crystal	symmetry	case	method	remark	result	lab value
zirconium tungsten nitride (ZrWN2)	P4/mmm, #123	-	PBE	-	density of states within about 0.2 eV of the Fermi level 0.533 states/eV per atom; mean Fermi velocity 5.946 10⁵ m/s	-
yttrium aluminum nitride (Y5Al3N8)	C2/m, #12	-	PBEsol	doubtful: this method may have relaxed the cell to another structure than the given one	hole mass (harmonic mean over directions) 0.426 m_e	-
Ni2AsBr	P-6m2	-	PBE	-	volume 16.8 Å³ per atom	-
lithium silver chloride (LiAgCl2)	Pmn2_1, #31	-	SevenNet-0 (machine-learned potential)	without LO-TO splitting	highest zone-center phonon frequency 325 cm⁻¹	-
CoPdSi4	I41/amd	-	PBE	doubtful: it includes the strain energy of another functional's geometry	formation energy -0.31 eV per atom	-
Cd2TeSe	P-4m2, #115	-2.4% biaxial strain in the (110) plane	mBJ	-	hole mass (harmonic mean over directions) 0.349 m_e	-
strontium tin sulfide (Sr2SnS4)	Ama2, #40	-1.2% biaxial strain in the (010) plane	PBEsol	-	volume 25.9 Å³ per atom	unstrained Sr2SnS4 (Ama2): volume 26.61 Å³/atom (diffraction)
α-PbO2-type SnO2	Pbcn, #60	-	PBEsol	-	mean electron effective mass 0.17 electron masses	SnO2 (P42/mnm): electron mass 0.3 m_e (density-of-states)
Li2TaSbO6	R3, #146	-	PBEsol	-	hole mass (harmonic mean over directions) 2.101 m_e; shear modulus (Hill average) 104.8 GPa; Young's modulus (Hill average) 252.7 GPa; elastic constant C11 260.8 GPa; elastic constant C12 49.06 GPa	-
Ta-Nb-Bi compound TaNb3Bi4	Pmm2, #25	-	PET-MAD-S 1.6 (machine-learned potential)	without LO-TO splitting	highest zone-center phonon frequency 228 cm⁻¹	-
Co2Al3	R-3m	-	EAM (force field)	doubtful: it relaxed to a cell whose proportions differ from the given one's by over 8%; without LO-TO splitting	highest zone-center phonon frequency 303 cm⁻¹	-
calcium cadmium arsenide (CaCd2As2)	P-3m1, #164	-	r2SCAN	without LO-TO splitting	highest zone-center phonon frequency 189 cm⁻¹	-
beryllium zinc oxide (BeZnO2)	Pmn2_1, #31	-	PBE	-	volume 9.4 Å³ per atom	-
NaGe3P3	Pmc21	-3% biaxial strain in the (001) plane	PBE+D3	-	hole mass (harmonic mean over directions) 0.833 m_e	-
hafnium platinum silicide (HfPt3Si4)	Pm, #6	+1.6% uniaxial strain along [100]	PBE	-	density of states within about 0.2 eV of the Fermi level 0.506 states/eV per atom; energy relative to the unstrained cell 1.604 meV/atom; uniaxial stress, positive in tension 1.984 GPa	-
lithium indium selenide (LiIn5Se8)	F-43m, #216	-	HSE06	-	theoretical band gap 0.61 eV	-
Mg2AsI	R3m, #160	-3% uniaxial strain along [11-20]	HSE06@PBE	-	theoretical smallest direct gap 1.367 eV	-
zinc blende AlP	F-43m, #216	-	TASK	-	hole mass (harmonic mean over directions) 0.383 m_e	-
Rb4CdAsP	R3m	-	PET-OMat-S+D3(BJ) (machine-learned potential)	-	elastic constant C44 3.91 GPa; Poisson's ratio (Hill average) 0.310; longitudinal speed of sound in a polycrystal 2.649 km/s; transverse speed of sound in a polycrystal 1.390 km/s; elastic Debye temperature 134.6 K	-
mercury zinc sulfide (HgZn3S4)	P3m1, #156	-1% biaxial strain in the (10-10) plane	PBEsol	-	volume 20.5 Å³ per atom	-
TaNbC2	P-6m2	-	PBEsol	-	formation energy -0.44 eV per atom	-
vanadium tungsten carbide (VWC2)	Pmm2, #25	-	r2SCAN	-	lattice constant a 2.765 Å; lattice constant b 2.874 Å; lattice constant c 4.975 Å; density 10.87 g/cm³; mean distance to the nearest neighbour 2.151 Å; shortest distance from W to its first shell of neighbours 2.166 Å	-
Hf-Nb compound Hf5Nb3	Pm, #6	-	LDA	-	formation energy 0.15 eV per atom	-
W4SeS7	R3m, #160	-1% biaxial strain in the (0001) plane	LDA	-	energy relative to the unstrained cell 3.453 meV/atom; mean in-plane stress, positive in tension -3.118 GPa	-
indium gallium aluminum antimonide (InGa3AlSb5)	R3m, #160	+2% biaxial strain in the (0001) plane	revTPSS	doubtful: the gap is so narrow that the bands may be crossed or inverted	theoretical smallest direct gap 0.076 eV	-
scandium indium nitride (Sc4InN5)	I4/m, #87	+2% biaxial strain in the (001) plane	HSE06	-	theoretical band gap 2.03 eV	-
MnTe2	P63/mmc	-	rev-vdW-DF2	-	density of states within about 0.2 eV of the Fermi level 0.808 states/eV per atom; spin polarisation near the Fermi level -29.61 %; largest spin moment on one atom 2.803 μB; energy relative to the Pa-3 structure -1.23 meV/atom	MnTe2 (Pa-3): ordered moment 4.28 μB (for Mn, at 4 K)
strontium iron lead oxide (SrFe2PbO6)	P4/mmm, #123	-	LDA	-	density 7.809 g/cm³; mean distance to the nearest neighbour 2.035 Å; lattice constant a 3.760 Å; lattice constant c 7.560 Å; mean distance from the Pb site to its 12 nearest neighbours 2.675 Å	-
Se	Pm-3m	-	MACE-MPA-0 (machine-learned potential)	-	bulk modulus 68 GPa	Se (P3221): bulk modulus 14.9 GPa (single crystal, high-pressure single-crystal X-ray diffraction)
A7 Sb	-	+1.2% biaxial strain in the (0001) plane	revPBE	doubtful	density of states within about 0.2 eV of the Fermi level 0.058 states/eV per atom	-
zirconium titanium nitride (ZrTiN)	Cmmm, #65	+2% uniaxial strain along [010]	PBE	-	lattice constant a 6.997 Å; lattice constant b 7.826 Å; lattice constant c 3.160 Å; density 5.876 g/cm³; mean distance to the nearest neighbour 2.159 Å; shortest distance from N to its first shell of neighbours 2.101 Å	-
SnSi4C5	I-4m2, #119	+3% biaxial strain in the (100) plane, other dimensions held	GFN1-xTB (tight binding)	-	hole mass (harmonic mean over directions) 0.807 m_e; energy relative to the unstrained cell 29.74 meV/atom; mean in-plane stress, positive in tension 12.74 GPa	-